Calculated properties

With GGA-PBEsol, we obtain for a neutral In-on-Zr antisite (8-fold site) in Zr5In3 (P63/mcm) (32-atom cell) a D(E) averaged from about 0.4 eV below to about 0.4 eV above E_F of 0.990 states/eV per atom.
With DD-r2SCANH, we obtain for Mg substituting for Zn in ZnO2 (Pa-3) (1 in 16) a computed maximum bandgap in the neighbourhood of the Fermi energy of 5.945 eV and a computed energy gap between occupied and unoccupied states of 5.945 eV. Experimentally, ZnO2 (Pa-3) has a band gap of 4.6 eV (nanostructure, optical absorption).